First-principles data

Crystal & Space group & Case & Functional & Mean atomic volume [Å³ per atom] & experimental value \\
\hline
14H-SiC & P3m1 & +1.5% biaxial strain in the (10-10) plane & DFT-PBE & 10.8 & unstrained SiC (P3m1): volume 10.35 Å³/atom (diffraction) \\
layered perovskite Li2La2Ti3O10 & - & -2% equibiaxial strain in (110) & PET-OMat-S (machine-learned potential) & 11.5 & - \\